First-principles data

According to DFT (LDA), MgHg3Se4 (space group Pc) (remark: doubtful: it includes the strain energy of another functional's geometry) has an energy relative to the ordered I-42m structure of -1.860 meV/atom.
At the hybrid DFT (HSE06) level, antifluorite dimagnesium carbide shows a computed minimum direct energy gap of 2.377 eV.
According to DFT (PBEsol), Ag3 Cu3 La2 Sr1 (space group P-62m) has a D(E) averaged from about 0.2 eV below to about 0.2 eV above E_F of 0.645 states/eV per atom.
At the rVV10 level, Mo2 Se6 V1 (space group P-31m) shows a wavenumber of the lowest-lying optical phonon at the Brillouin zone centre (negative if imaginary) of -103.8 cm⁻¹.
At the hybrid DFT (HSE06) level, Sn2Pb3Si3 (space group Amm2) (+1.5% biaxial strain in the (001) plane, other dimensions held) (remark: doubtful: the k-mesh, or the interpolation on it, may be too coarse) shows a D(E) averaged from about 0.2 eV below to about 0.2 eV above E_F of 0.086 states/eV per atom.
At the DFT (LDA) level, Pb7Bi2 (space group P-31m) (remark: doubtful: the k-mesh, or the interpolation on it, may be too coarse) shows a D(E) averaged from about 0.2 eV below to about 0.2 eV above E_F of 0.582 states/eV per atom.
According to PET-OMat-S (machine-learned potential), Al5 Co1 Gd1 (space group P4/mmm) has a wavenumber of the lowest-lying optical phonon at the Brillouin zone centre (negative if imaginary) of 145.4 cm⁻¹.
According to rev-vdW-DF2, PbO (space group P4/nmm) has an average volume per atom of 19 Å³/atom. Experiment gives it a volume of 19.84 Å³/atom (diffraction).
According to DFT (PBEsol), Be1 Mg1 Mn2 Te4 (space group Cm) (under uniaxial strain of +3% in the [010] direction) has a hole effective mass m_h* harmonically averaged over directions of 0.996 m₀, a largest local magnetic moment (spin contribution) of 4.129 Bohr magnetons, an energy difference ΔE with respect to the unstrained lattice of 2.992 meV/atom and a uniaxial stress σ (positive in tension) of 1.123 GPa.
According to DFT (LDA), Co1 Fe1 (space group Cmme) has a total magnetic moment per atom of 2.1 μ_B/atom. Measurements on Co1 Fe1 (ordered CsCl type, Pm-3m) find a saturation moment per atom of 2.5 μB (298 K, atomically ordered, approximate value).
At the DFT (PBEsol) level, Cs1 Pr1 S2 (space group R-3m) (P = 1 GPa) shows an average volume per atom of 29 Å³/atom.
According to PET-OMat-S (machine-learned potential), indium monoselenide (space group I4/mmm) ((001) in-plane biaxial strain of +1%) has an average volume per atom of 26 Å³/atom.
At the hybrid DFT (HSE06) level, La1 Mn1 N1 Si1 (space group P4/nmm) (under uniaxial strain of -1.2% in the [001] direction) shows a total magnetic moment per atom of 0.7 μ_B/atom.
According to AK13, B-Ta2O5 (space group C2/c) (-4.5% uniaxial strain along [100]) (remark: doubtful) has a hole effective mass m_h* harmonically averaged over directions of 9.041 m₀.
According to SCAN+rVV10, Hf5NbC3 (space group P31m) has a formation energy per atom of -0.7 eV/atom.
According to WC, Ni7 V1 (space group I4/mmm) (remark: doubtful: it includes the strain energy of another functional's geometry) has a formation energy per atom of -0.1 eV/atom.
At the DFT (PBEsol) level, Ga4 Ir1 Pt1 Sr2 (space group Amm2) ((001) in-plane biaxial strain of +1.5%) shows an average volume per atom of 21 Å³/atom.
According to EV93, P2 Rh2 Y1 (space group P4/nmm) (under uniaxial strain of +1% in the [001] direction) has a computed bandgap energy of 0.0 eV.
At the hybrid DFT (HSE06) level, Ag1 Au2 P1 Se4 (space group I-42m) shows an average electron effective mass of 0.05 m₀.
At the HISS level, C1 O1 V2 (space group P6₃/mmc) ([0001]–[1-100] shear strain: +1.2%) shows a computed bandgap energy of 0.0 eV.
At the DFT (PBEsol) level, H6 K1 Mn1 Na1 (space group P4₂/mmc) shows a total magnetic moment per atom of 0.3 μ_B/atom.
According to DFT (r2SCAN), B4 Ta3 W1 (space group Cm) (Cm ordering) has a D(E) averaged from about 0.4 eV below to about 0.4 eV above E_F of 0.264 states/eV per atom.
According to DFT (PBEsol), Co3 Ni1 Ti4 (space group Amm2) has a cell parameter a of 4.008 Å, a unit-cell edge length b of 2.961 Å, a unit cell dimension c of 17.43 Å, a density of 6.854 g/cm^3 and a mean nearest-neighbour distance of 2.406 Å.
At the GAM level, Ge1 Si7 Sn6 (space group Imm2) (P = 2 GPa) shows an average volume per atom of 26 Å³/atom.
At the r2SCAN+SOC level, ordered ScAs₀.₅Sb₀.₅ (space group P4/mmm) shows a D(E) averaged from about 0.2 eV below to about 0.2 eV above E_F of 0.112 states/eV per atom.
At the TASK level, Ag1 F4 Li3 Sr4 Te4 (space group I-42m) (under uniaxial strain of -3% in the [110] direction) shows a computed bandgap energy of 3.6 eV.
At the vdW-DF3-opt1 level, Ag3 N1 O3 Se1 (space group R3c) shows a hole effective mass m_h* harmonically averaged over directions of 1.551 m₀.
According to DFT (r2SCAN), Co1 Cu4 Nb1 (space group F-43m) ((001) in-plane biaxial strain of -3%) has an energy difference ΔE with respect to the unstrained lattice of 25.41 meV/atom and a mean biaxial stress (tension positive) of -11.63 GPa.
At the DFT (PBEsol) level, MgCr3VTe8 (space group R3m) shows a formation energy per atom of -0.2 eV/atom.
According to SevenNet-l3i5 (machine-learned potential), P4 Pd1 Sn3 (space group Pc) has a Hill shear modulus of 11.31 GPa, an E_VRH of 31.41 GPa, a maximum zone-centre phonon frequency ω_max of the modelled cell of 368.0 cm⁻¹, an energy relative to the ordered I-42m structure of 6.445 meV/atom, a Voigt-Reuss-Hill Poisson ratio ν_VRH of 0.388 and a polycrystalline longitudinal sound velocity of 3.541 km/s.
At the DFT (LDA) level, Ti2CoZn (space group P4/mmm) shows a D(E) averaged from about 0.2 eV below to about 0.2 eV above E_F of 0.947 states/eV per atom and an average v_F of 2.521 10⁵ m/s.
At the DFT (PBEsol) level, C3 La2 V2 (space group C2/m) shows a D(E) averaged from about 0.2 eV below to about 0.2 eV above E_F of 0.634 states/eV per atom.